When cubic Ca<sub>2</sub>AlAsO<sub>6</sub> (Fm-3m) (on the lattice of Sr2AlAsO6) is calculated with r²SCAN, the ε(0) is 46.5.
When tetragonal Al<sub>2</sub>SiTe (I-42d) is calculated with GGA-PBEsol (remark: doubtful), the ε(0) is 13.6.
When orthorhombic KAuO<sub>2</sub> (Cmcm) is calculated with GGA-PBEsol, the ε(0) is 6.3.
When trigonal Na<sub>3</sub>HCl<sub>2</sub> (P-3m1) is calculated with r²SCAN, the ε(0) is 7.7.
When monoclinic B<sub>5</sub>P<sub>2</sub>AsSb<sub>2</sub> (C2) is calculated with r²SCAN, the ε(0) is 10.5.
We ran GGA-PBEsol on Mg4Se3Te (Cm) and found that its ε(0) is 7.6.
We ran GGA-PBEsol on RbAg2AuS2 (C2/m) (+0.8% biaxial strain in the (010) plane) and found that its ε(0) is 9.1.
We ran r²SCAN on PtHgF6 (R-3) and found that its ε(0) is 6.5.
We ran r²SCAN on shirokshinite (KNaMg<sub>2</sub>Si<sub>4</sub>O<sub>10</sub>F<sub>2</sub>) (-4.5% uniaxial strain along [100]) and found that its ε(0) is 6.0.
When trigonal Cs<sub>2</sub>LiAlH<sub>6</sub> (P-3m1) is calculated with GGA-PBEsol, the ε(0) is 7.9.
When rhombohedral Na<sub>2</sub>TaBiO<sub>6</sub> (R3) (+0.8% biaxial strain in the (10-10) plane) is calculated with GGA-PBEsol, the ε(0) is 61.2.
When chalcopyrite AgAlTe<sub>2</sub> (-0.8% uniaxial strain along [110]) is calculated with r²SCAN, the ε(0) is 9.5.
We ran GGA-PBEsol on tetragonal CsGaF<sub>4</sub> (P4/mmm) and found that its ε(0) is 9.5.
We ran GGA-PBEsol on orthorhombic MgCdZn<sub>2</sub>O<sub>4</sub> (Pmm2) (remark: doubtful) and found that its ε(0) is 9.8.
When tetragonal Li<sub>5</sub>PS (P4/mmm) is calculated with GGA-PBEsol, the ε(0) is 14.6.
When monoclinic Na<sub>2</sub>MgZnSTe<sub>2</sub> (Cm) is calculated with GGA-PBEsol, the ε(0) is 14.0.
We ran GGA-PBEsol on PbSn2ZnS4 (Cm) (remark: doubtful) and found that its ε(0) is 34.1.
When KNaCdTe2 (I-4m2) is calculated with r²SCAN, the ε(0) is 15.8.
We ran GGA-PBEsol on orthorhombic Cd<sub>3</sub>S<sub>2</sub>Se (Cmc2<sub>1</sub>) (remark: doubtful) and found that its ε(0) is 10.1.
When monoclinic Rb<sub>2</sub>NaLiZn<sub>2</sub>O<sub>4</sub> (Cm) is calculated with r²SCAN, the ε(0) is 10.1.
When ZnGa<sub>2</sub>O<sub>4</sub> spinel is calculated with r²SCAN+D4, the ε(0) is 10.3. Experiment gives it a static permittivity of 11.3 (single crystal, capacitance).
We ran r²SCAN on monoclinic PbGe<sub>2</sub>F<sub>6</sub> (C2/m) and found that its ε(0) is 16.6.
When rhombohedral CsIF<sub>6</sub> (R-3) is calculated with GGA-PBEsol, the ε(0) is 7.8.
We ran r²SCAN on orthorhombic BaSr<sub>3</sub>SbBr<sub>5</sub> (Imm2) and found that its ε(0) is 8.4.